Simulation summary

Calculations on Na₂O (Fm3̄m) with DFT-PBEsol yield a lattice constant a of 5.540 Å, a ρ_calc of 2.421 g/cm^3, a mean NN distance of 2.399 Å and a mean nearest-neighbour (NN) distance of sodium for a coordination number of 4 of 2.399 Å. Experimentally, Na2O (Fm-3m) has a = 5.55 Å (295 K) and a density of 2.39 g/cm³ (298 K).
With DFT-PBEsol, we obtain for NaN3 (R-3m) (at 3 GPa) a lattice constant a of 3.461 Å, a c-axis length of 15.23 Å, a ρ_calc of 2.050 g/cm^3, a mean NN distance of 1.489 Å, a shortest bond length from N to its first coordination sphere of 1.180 Å and a d_max from N to its first coordination shell of 1.180 Å. In experiments on NaN3 (F5_1, trigonal, R-3m) at ambient pressure, a = 3.646, c = 15.214 Å and the density is 1.846 g/cm³.
Calculations on ZnO (F-43m) (at 8 GPa) with DFT-PBEsol yield a lattice constant a of 4.485 Å, a ρ_calc of 5.992 g/cm^3, a mean NN distance of 1.942 Å, a shortest bond length from Zn to its first coordination sphere of 1.942 Å, a d_max from Zn to its first coordination shell of 1.942 Å and a volumetric strain of -4.784 %. Experiment gives ZnO (zinc-blende, F-43m) at ambient pressure a = 4.47 Å. Experiment gives ZnO (zincite, P63mc) at ambient pressure a density of 5.6 g/cm³ (synthetic).
Calculations on D022 TaAl₃ with DFT-PBEsol yield a lattice constant a of 3.830 Å, a c-axis length of 8.505 Å, a ρ_calc of 6.971 g/cm^3, a mean NN distance of 2.708 Å and a mean nearest-neighbour (NN) distance of tantalum for a coordination number of 12 of 2.810 Å. When TaAl3 (I4/mmm) is measured, a = 3.84 Å (tI8) and the density is 7.02 g/cm³ (given as specific gravity).
Calculations on LiNbO2 (P63/mmc) (+0.75% biaxial strain in the (0001) plane) with DFT-PBEsol yield a lattice constant a of 2.913 Å, a c-axis length of 10.36 Å, a ρ_calc of 5.750 g/cm^3, a mean NN distance of 2.119 Å, a shortest bond length from Nb to its first coordination sphere of 2.131 Å and a d_max from Nb to its first coordination shell of 2.131 Å. Experimentally, unstrained LiNbO2 (hexagonal, P63/mmc) has a = 2.906, c = 10.447 Å (X-ray powder diffraction).
With DFT-PBEsol, we obtain for hexagonal close-packed Os (at a pressure of 3 GPa) a lattice constant a of 2.722 Å, a c-axis length of 4.301 Å, a ρ_calc of 22.89 g/cm^3, a mean NN distance of 2.664 Å, a shortest bond length from Os to its first coordination sphere of 2.664 Å and a d_max from Os to its first coordination shell of 2.722 Å. As measured, Os (hcp, P63/mmc) at ambient pressure has a = 2.735, c = 4.318 Å. As measured, Os (hexagonal, P63/mmc) at ambient pressure has a density of 22.61 g/cm³.
With DFT-r2SCAN, we obtain for WSiC₂ (P4̄m2) a lattice constant a of 3.150 Å, a c-axis length of 4.755 Å, a ρ_calc of 8.302 g/cm^3 and a mean NN distance of 1.945 Å.
Calculations on cubic TiH₂ with DFT-PBEsol yield a lattice constant a of 4.375 Å, a ρ_calc of 3.957 g/cm^3, a mean NN distance of 1.894 Å and a mean nearest-neighbour (NN) distance of titanium for a coordination number of 8 of 1.894 Å. When it is measured, a = 4.454 Å (high-temperature form, above 37 C) and the density is 3.752 g/cm³ (fcc).
With DFT-PBEsol, we obtain for LaB₆ (Pm3̄m) (at a pressure of 2.5 GPa) a lattice constant a of 4.111 Å, a ρ_calc of 4.869 g/cm^3, a mean NN distance of 1.837 Å, a shortest bond length from B to its first coordination sphere of 1.640 Å, a d_max from B to its first coordination shell of 1.748 Å and a volumetric strain of -1.342 %. In the lab, LaB6 (CaB6 type, Pm-3m) at ambient pressure shows a = 4.154 Å. In the lab, LaB6 (Pm-3m) at ambient pressure shows a density of 4.73 g/cm³.
With DFT-PBEsol, we obtain for YGaN₂ (P4̄m2) (+0.75% (110) biaxial strain) a lattice constant a of 3.453 Å, a c-axis length of 4.869 Å, a ρ_calc of 5.340 g/cm^3, a mean NN distance of 2.068 Å, a shortest bond length from Ga to its first coordination sphere of 2.018 Å and a d_max from Ga to its first coordination shell of 2.018 Å.
With DFT-PBEsol, we obtain for AlB2-type NbB2 (P6/mmm) a lattice constant a of 3.094 Å, a c-axis length of 3.292 Å, a ρ_calc of 6.967 g/cm^3, a mean NN distance of 2.001 Å, a shortest bond length from Nb to its first coordination sphere of 2.429 Å and a d_max from Nb to its first coordination shell of 2.429 Å. Experimentally, it has a = 3.089, c = 3.303 Å (ε, hexagonal) and a density of 6.9 g/cm³.
With DFT-PBEsol, we obtain for CaCN2 (R-3m) (at 2 GPa) a lattice constant a of 3.608 Å, a c-axis length of 14.75 Å, a ρ_calc of 2.400 g/cm^3, a mean NN distance of 1.529 Å, a shortest bond length from C to its first coordination sphere of 1.233 Å and a d_max from C to its first coordination shell of 1.233 Å. As measured, CaCN2 (CsCl2I type, R-3m) at ambient pressure has a = 3.67, c = 14.85 Å. As measured, CaCN2 (R-3m) at ambient pressure has a density of 2.29 g/cm³ (given as specific gravity).
Calculations on half-Heusler LiZnP (at a pressure of 6 GPa) with DFT-PBEsol yield a lattice constant a of 5.538 Å, a ρ_calc of 4.039 g/cm^3, a mean NN distance of 2.398 Å, a shortest bond length from Zn to its first coordination sphere of 2.398 Å, a d_max from Zn to its first coordination shell of 2.398 Å and a volumetric strain of -7.004 %. As measured, LiZnP (MgAgAs type, F-43m) at ambient pressure has a = 5.779 Å.
With DFT-PBEsol, we obtain for gamma-TiCu (P4/nmm) (+2% biaxial strain in the (001) plane) a lattice constant a of 3.139 Å, a c-axis length of 5.714 Å, a ρ_calc of 6.570 g/cm^3, a mean NN distance of 2.589 Å, a shortest bond length from Ti to its first coordination sphere of 2.618 Å and a d_max from Ti to its first coordination shell of 3.139 Å. As measured, unstrained TiCu (γ, tetragonal, P4/nmm) has a = 3.108, c = 5.887 Å. As measured, unstrained TiCu (amorphous) has a density of 6.25 g/cm³.
Calculations on rhombohedral GaF₃ with DFT-PBEsol (remark: doubtful) yield a lattice constant a of 4.968 Å. As measured, it has a = 5, c = 12.97 Å (VF3 type).
Calculations on Au2S (Pn-3m) with DFT-PBEsol (remark: doubtful) yield a lattice constant a of 5.236 Å and a mean NN distance of 2.267 Å. Experimentally, Au2S (Pn-3m) has a = 5.021 Å (diffraction).
Calculations on K₂Te (Fm3̄m) (at a pressure of 1.5 GPa) with DFT-PBEsol yield a lattice constant a of 7.851 Å, a ρ_calc of 2.824 g/cm^3, a mean NN distance of 3.400 Å, a shortest bond length from Te to its first coordination sphere of 3.400 Å, a d_max from Te to its first coordination shell of 3.400 Å and a volumetric strain of -8.220 %. Measurements on K2Te (antifluorite, Fm-3m) at ambient pressure find a = 8.168 Å. Measurements on K2Te (fluorite, Fm-3m) at ambient pressure find a density of 2.52 g/cm³ (pycnometric).
With DFT-PBEsol, we obtain for zinc-blende BeSe (at a pressure of 12 GPa) a lattice constant a of 4.940 Å, a ρ_calc of 4.847 g/cm^3, a mean NN distance of 2.139 Å, a shortest bond length from Be to its first coordination sphere of 2.139 Å, a d_max from Be to its first coordination shell of 2.139 Å and a volumetric strain of -11.25 %. Experiment gives BeSe (sphalerite, F-43m) at ambient pressure a = 5.13 Å and a density of 4.315 g/cm³.
Calculations on Pd (Fm3̄m) (at a pressure of 20 GPa) with DFT-PBEsol yield a lattice constant a of 3.774 Å, a ρ_calc of 13.15 g/cm^3, a mean NN distance of 2.669 Å, a shortest bond length from Pd to its first coordination sphere of 2.669 Å, a d_max from Pd to its first coordination shell of 2.669 Å and a volumetric strain of -7.599 %. Measurements on Pd (Fm-3m) at ambient pressure find a = 3.891 Å. Measurements on Pd (cubic, Fm-3m) at ambient pressure find a density of 12.02 g/cm³ (293 K).
Calculations on rock-salt SrO (Fm3̄m) with DFT-PBEsol yield a lattice constant a of 5.134 Å, a ρ_calc of 5.087 g/cm^3, a mean NN distance of 2.567 Å and a mean nearest-neighbour (NN) distance of oxygen for a coordination number of 6 of 2.567 Å. In experiments on it, a = 5.14 Å (rock salt, 298 K) and the density is 5.009 g/cm³ (rock salt, 298 K, X-ray density).
With DFT-PBEsol, we obtain for ZrSiS (P4/nmm) a lattice constant a of 3.519 Å, a c-axis length of 8.038 Å, a ρ_calc of 5.052 g/cm^3 and a mean NN distance of 2.588 Å. Experiment gives ZrSiS (P4/nmm) a = 3.55 Å (tetragonal) and a density of 4.91 g/cm³ (tetragonal, directly measured density).
Calculations on Be (P63/mmc) (+2.4% uniaxial strain along [0001]) with DFT-PBEsol yield a lattice constant a of 2.252 Å, a c-axis length of 3.650 Å, a ρ_calc of 1.867 g/cm^3, a mean NN distance of 2.241 Å, a shortest bond length from Be to its first coordination sphere of 2.241 Å and a d_max from Be to its first coordination shell of 2.252 Å. Experimentally, unstrained Be (P63/mmc) has a density of 1.84 g/cm³ (fibre). Experimentally, unstrained Be (hcp, P63/mmc) has a = 2.286, c = 3.583 Å (291 K).
Calculations on L10 PtZn (at a pressure of 7.5 GPa) with DFT-PBEsol yield a lattice constant a of 2.811 Å, a c-axis length of 3.422 Å, a ρ_calc of 15.99 g/cm^3, a mean NN distance of 2.623 Å, a shortest bond length from Zn to its first coordination sphere of 2.623 Å and a d_max from Zn to its first coordination shell of 2.811 Å. As measured, PtZn (P4/mmm) at ambient pressure has a = 2.864, c = 3.51 Å (diffraction).
With DFT-r2SCAN, we obtain for delafossite CuRhO₂ (R3̄m) (+0.8% (0001) biaxial strain) a lattice constant a of 3.114 Å, a c-axis length of 16.97 Å, a ρ_calc of 6.938 g/cm^3, a mean NN distance of 1.887 Å, a shortest bond length from Rh to its first coordination sphere of 2.056 Å and a d_max from Rh to its first coordination shell of 2.056 Å. When unstrained CuRhO2 (R-3m) is measured, a = 3.08, c = 17.09 Å.
Calculations on Nb2WCN2 (P3m1) with DFT-PBEsol yield a lattice constant a of 2.923 Å, a c-axis length of 8.567 Å, a ρ_calc of 10.73 g/cm^3 and a mean NN distance of 2.188 Å.
With DFT-PBEsol, we obtain for rock-salt LiCl (at a pressure of 2.5 GPa) a lattice constant a of 4.957 Å, a ρ_calc of 2.311 g/cm^3, a mean NN distance of 2.479 Å, a shortest bond length from Cl to its first coordination sphere of 2.479 Å, a d_max from Cl to its first coordination shell of 2.479 Å and a volumetric strain of -6.011 %. Measurements on LiCl (rock salt, Fm-3m) at ambient pressure find a density of 2.068 g/cm³ (295 K, X-ray density). Measurements on LiCl (rock-salt (B1), Fm-3m) at ambient pressure find a = 5.13 Å (298 K).
Calculations on NaZnSb (P4/nmm) with DFT-PBEsol yield a lattice constant a of 4.395 Å, a c-axis length of 7.400 Å, a ρ_calc of 4.883 g/cm^3 and a mean NN distance of 2.903 Å. As measured, NaZnSb (P4/nmm) has a = 4.442 Å.
Calculations on TiSiC₂ (R3m) with DFT-r2SCAN yield a lattice constant a of 3.183 Å, a c-axis length of 16.03 Å, a ρ_calc of 3.540 g/cm^3 and a mean NN distance of 1.930 Å.
With DFT-PBEsol, we obtain for face-centered cubic Au (at a pressure of 4 GPa) a lattice constant a of 4.052 Å, a ρ_calc of 19.66 g/cm^3, a mean NN distance of 2.865 Å, a shortest bond length from Au to its first coordination sphere of 2.865 Å, a d_max from Au to its first coordination shell of 2.865 Å and a volumetric strain of -2.139 %. In the lab, Au (fcc, Fm-3m) at ambient pressure shows a = 4.07 Å (298 K). In the lab, Au (native gold, Fm-3m) at ambient pressure shows a density of 19.3 g/cm³.
Calculations on CuAu-ordered InGaP2 (P-4m2) with DFT-PBEsol yield a lattice constant a of 3.989 Å, a c-axis length of 5.691 Å, a ρ_calc of 4.521 g/cm^3 and a mean NN distance of 2.417 Å.
With DFT-PBEsol, we obtain for Li3As (P63/mmc) (+1% uniaxial strain along [0001]) a lattice constant a of 4.356 Å, a c-axis length of 7.855 Å, a ρ_calc of 2.463 g/cm^3, a mean NN distance of 2.555 Å, a shortest bond length from Li to its first coordination sphere of 2.515 Å and a d_max from Li to its first coordination shell of 2.846 Å. When unstrained Li3As (P63/mmc) is measured, the density is 2.45 g/cm³ (X-ray density). When unstrained Li3As (hexagonal, P63/mmc) is measured, a = 4.396, c = 7.826 Å.
Calculations on CaGaSiH (P3m1) (+3% (0001) biaxial strain) with DFT-PBEsol yield a lattice constant a of 4.175 Å, a c-axis length of 4.523 Å, a ρ_calc of 3.378 g/cm^3, a shortest bond length from Ca to its first coordination sphere of 2.425 Å and a d_max from Ca to its first coordination shell of 2.425 Å. Measurements on unstrained CaGaSiH (P3m1) find a = 4.091, c = 4.763 Å (diffraction).